{"compound": "MgAu₃Cu", "space_group": "C2/c, no. 15", "method": "r²SCAN", "unit-cell parameter a [Å]": 4.751, "lattice constant b [Å]": 14.80, "length of lattice vector c [Å]": 4.747}
{"compound": "MgRu₄FeGa₂", "space_group": "P4/mmm, no. 123", "system": "Al incorporated on the Ga sublattice (14-fold site), substituted fraction x = 1/8", "method": "PBEsol", "remark": "not the ground state", "unit-cell parameter a [Å]": 4.203, "length of lattice vector c [Å]": 6.045, "mean distance between the dopant and its 14 nearest neighbours [Å]": 2.784, "volumetric strain based on volume per atom [%]": -0.006}
{"compound": "Ba₃Ge₄", "space_group": "Immm, no. 71", "method": "r²SCAN", "unit-cell parameter a [Å]": 4.292, "lattice constant b [Å]": 5.080, "length of lattice vector c [Å]": 19.67, "crystallographic density Dx [g/cm3]": 5.440, "average nearest-neighbor distance ⟨dNN⟩ [Å]": 2.956, "shortest nearest-neighbor distance [Å]": 2.575}
{"compound": "YAuCuIn", "space_group": "F4̄3m, no. 216", "method": "r²SCAN", "unit-cell parameter a [Å]": 6.791, "crystallographic density Dx [g/cm3]": 9.844, "average nearest-neighbor distance ⟨dNN⟩ [Å]": 2.941, "shortest nearest-neighbor distance [Å]": 2.941}
{"compound": "L12 Au₃Cu", "method": "r²SCAN", "unit-cell parameter a [Å]": 4.010, "expt.": "a = 4.088 Å (diffraction)"}
{"compound": "LaGa₃", "space_group": "P6₃/mmc, no. 194", "method": "r²SCAN", "unit-cell parameter a [Å]": 6.645, "length of lattice vector c [Å]": 4.524}
{"compound": "MnFe2Si", "space_group": "Fm-3m", "system": "Zn substituting for Fe, 1 in 16", "method": "PBEsol", "unit-cell parameter a [Å]": 5.542, "mean distance between the dopant and its 8 nearest neighbours [Å]": 2.438, "volumetric strain based on volume per atom [%]": 1.196}
{"compound": "tetragonal iron hemiboride", "method": "PBEsol", "unit-cell parameter a [Å]": 5.008, "length of lattice vector c [Å]": 4.179, "crystallographic density Dx [g/cm3]": 7.762, "average nearest-neighbor distance ⟨dNN⟩ [Å]": 2.124, "average distance from Fe to its 15 nearest neighbors [Å]": 2.465, "expt.": "a = 5.109, c = 4.249 Å (tetragonal I4/mcm, 0 K), density 7.43 g/cm³"}
{"compound": "Pb₄SnS₅", "space_group": "C2/m, no. 12", "system": "Cl incorporated on the S sublattice (next to 5 Pb and 1 Sn), substituted fraction x = 1/15", "method": "r²SCAN", "unit-cell parameter a [Å]": 13.97, "lattice constant b [Å]": 4.228, "length of lattice vector c [Å]": 10.39, "mean distance between the dopant and its 6 nearest neighbours [Å]": 3.133, "volumetric strain based on volume per atom [%]": 1.471}
{"compound": "Sn₂Pt₃S₂Se₈", "space_group": "P3m1, no. 156", "method": "r2SCAN+D3(BJ)", "unit-cell parameter a [Å]": 3.729, "length of lattice vector c [Å]": 27.92}
{"compound": "AgSn₂Sb₃", "space_group": "Cc, no. 9", "system": "Ga incorporated on the Sn sublattice (site 2 of 2), substituted fraction x = 1/12", "method": "r²SCAN", "unit-cell parameter a [Å]": 7.895, "lattice constant b [Å]": 13.75, "length of lattice vector c [Å]": 7.878, "mean distance between the dopant and its 4 nearest neighbours [Å]": 2.684, "volumetric strain based on volume per atom [%]": -1.455}
{"compound": "ThTa₂O₇", "space_group": "C2/m, no. 12", "method": "r²SCAN", "unit-cell parameter a [Å]": 15.49, "lattice constant b [Å]": 3.886, "length of lattice vector c [Å]": 8.352}
{"compound": "Cd₄Hg₃Te₇", "space_group": "C2, no. 5", "system": "Se incorporated on the Te sublattice (site 5 of 7), substituted fraction x = 1/14", "method": "HSE06", "unit-cell parameter a [Å]": 6.537, "lattice constant b [Å]": 45.66, "length of lattice vector c [Å]": 4.623, "mean distance between the dopant and its 4 nearest neighbours [Å]": 2.697, "volumetric strain based on volume per atom [%]": -1.376}
{"compound": "ordered In₀.₂Al₀.₈P₀.₄As₀.₆", "space_group": "Imm2, no. 44", "method": "r²SCAN", "unit-cell parameter a [Å]": 4.012, "lattice constant b [Å]": 4.013, "length of lattice vector c [Å]": 28.45}
{"compound": "BiInSb6Te12", "space_group": "P1", "system": "Sn substituting for Sb (site 4 of 6), 1 in 12", "method": "r2SCAN+D3(BJ)", "unit-cell parameter a [Å]": 4.283, "lattice constant b [Å]": 7.413, "length of lattice vector c [Å]": 20.62, "mean distance between the dopant and its 6 nearest neighbours [Å]": 3.091, "volumetric strain based on volume per atom [%]": -0.651}
{"compound": "L12 PtNi₃", "system": "Zr incorporated on the Ni sublattice, substituted fraction x = 1/24", "method": "PBEsol", "unit-cell parameter a [Å]": 3.629, "mean distance between the dopant and its 12 nearest neighbours [Å]": 2.632, "volumetric strain based on volume per atom [%]": 2.380}
{"compound": "MnCoO₄", "space_group": "C2/m, no. 12", "method": "r2SCAN+D3(BJ)", "unit-cell parameter a [Å]": 10.14, "lattice constant b [Å]": 2.835, "length of lattice vector c [Å]": 4.861, "crystallographic density Dx [g/cm3]": 4.800, "average nearest-neighbor distance ⟨dNN⟩ [Å]": 1.872, "lattice angle β of the conventional cell [deg]": 118.3}
{"compound": "rutile germanium oxide", "system": "Mg incorporated on the Ge sublattice, substituted fraction x = 1/8", "method": "r²SCAN", "unit-cell parameter a [Å]": 4.448, "length of lattice vector c [Å]": 2.890, "mean distance between the dopant and its 6 nearest neighbours [Å]": 1.993, "volumetric strain based on volume per atom [%]": 2.413}
{"compound": "wurtzite-stannite MgCu₂SiSe₄", "system": "Pd incorporated on the Cu sublattice, substituted fraction x = 1/8", "method": "r²SCAN", "unit-cell parameter a [Å]": 7.910, "lattice constant b [Å]": 6.843, "length of lattice vector c [Å]": 6.539, "mean distance between the dopant and its 4 nearest neighbours [Å]": 2.551, "volumetric strain based on volume per atom [%]": 0.699}
{"compound": "BaVSnF₆", "space_group": "P1, no. 1", "method": "PBEsol", "unit-cell parameter a [Å]": 4.958, "lattice constant b [Å]": 5.469, "length of lattice vector c [Å]": 5.619}
{"compound": "Sc₃CoZn₂", "space_group": "P4/mmm, no. 123", "method": "PBEsol", "unit-cell parameter a [Å]": 3.193, "length of lattice vector c [Å]": 9.914, "crystallographic density Dx [g/cm3]": 5.332, "average nearest-neighbor distance ⟨dNN⟩ [Å]": 2.770, "shortest nearest-neighbor distance [Å]": 2.702}
{"compound": "Zr₆NO", "space_group": "R32, no. 155", "system": "S incorporated on the O sublattice, substituted fraction x = 1/4", "method": "r²SCAN", "remark": "doubtful: a label or description may not fit the structure that was computed", "unit-cell parameter a [Å]": 5.688, "length of lattice vector c [Å]": 31.88, "mean distance between the dopant and its 6 nearest neighbours [Å]": 2.472, "volumetric strain based on volume per atom [%]": 2.638}
{"compound": "MnNi₆Ga", "space_group": "P4/mmm, no. 123", "system": "Fe incorporated on the Ni sublattice (next to 4 Mn and 8 Ni), substituted fraction x = 1/24", "method": "r²SCAN", "unit-cell parameter a [Å]": 3.590, "length of lattice vector c [Å]": 6.959, "mean distance between the dopant and its 12 nearest neighbours [Å]": 2.533, "volumetric strain based on volume per atom [%]": 0.789}
{"compound": "ordered Ga₀.₅Al₀.₅Sb", "space_group": "I4̄2d, no. 122", "method": "r²SCAN", "unit-cell parameter a [Å]": 6.156, "length of lattice vector c [Å]": 12.31}
{"compound": "Mg₃Cu₂Zn₂P₄", "space_group": "P3̄m1, no. 164", "system": "As incorporated on the P sublattice (3-fold site), substituted fraction x = 1/12", "method": "r²SCAN", "unit-cell parameter a [Å]": 3.932, "length of lattice vector c [Å]": 13.42, "mean distance between the dopant and its 3 nearest neighbours [Å]": 2.358, "volumetric strain based on volume per atom [%]": 0.424}
{"compound": "ordered Mg₀.₅Cd₀.₅Se", "space_group": "Pmc2₁, no. 26", "system": "In incorporated on the Cd sublattice, substituted fraction x = 1/8", "method": "r²SCAN", "unit-cell parameter a [Å]": 4.303, "lattice constant b [Å]": 7.417, "length of lattice vector c [Å]": 6.987, "mean distance between the dopant and its 4 nearest neighbours [Å]": 2.752, "volumetric strain based on volume per atom [%]": 1.204}
{"compound": "CdI2", "system": "sheet", "method": "r²SCAN", "unit-cell parameter a [Å]": 4.288, "separation of the outermost nuclei along the surface normal [Å]": 3.428}
{"compound": "Ga₇Te₁₀", "space_group": "R32, no. 155", "system": "Mo incorporated on the Te sublattice (site 2 of 5), substituted fraction x = 1/20", "method": "r²SCAN", "unit-cell parameter a [Å]": 14.38, "length of lattice vector c [Å]": 18.02, "mean distance between the dopant and its 2 nearest neighbours [Å]": 2.666, "volumetric strain based on volume per atom [%]": -2.445}
{"compound": "ordered TiTa₀.₂₅Nb₀.₇₅Ru₂", "space_group": "R3̄m, no. 166", "system": "W incorporated on the Ti sublattice (site 1 of 2), with 25% tungsten", "method": "r²SCAN", "unit-cell parameter a [Å]": 4.396, "length of lattice vector c [Å]": 43.51, "mean distance between the dopant and its 8 nearest neighbours [Å]": 2.805, "volumetric strain based on volume per atom [%]": 0.444}
{"compound": "Y₃Pt₂AuZn₃", "space_group": "P31m, no. 157", "system": "Mn incorporated on the Pt sublattice, substituted fraction x = 1/6", "method": "r²SCAN", "unit-cell parameter a [Å]": 7.317, "length of lattice vector c [Å]": 3.866, "mean distance between the dopant and its 9 nearest neighbours [Å]": 2.907, "volumetric strain based on volume per atom [%]": 0.684}
{"compound": "Au8In", "space_group": "C2/m", "method": "PBEsol", "unit-cell parameter a [Å]": 9.565, "lattice constant b [Å]": 8.694, "length of lattice vector c [Å]": 4.184}
{"compound": "TiO2-II", "space_group": "Pbcn", "system": "Co substituting for Ti, 1 in 8", "method": "HSE06", "unit-cell parameter a [Å]": 4.518, "lattice constant b [Å]": 5.497, "length of lattice vector c [Å]": 4.873, "mean distance between the dopant and its 6 nearest neighbours [Å]": 1.958, "volumetric strain based on volume per atom [%]": -0.223}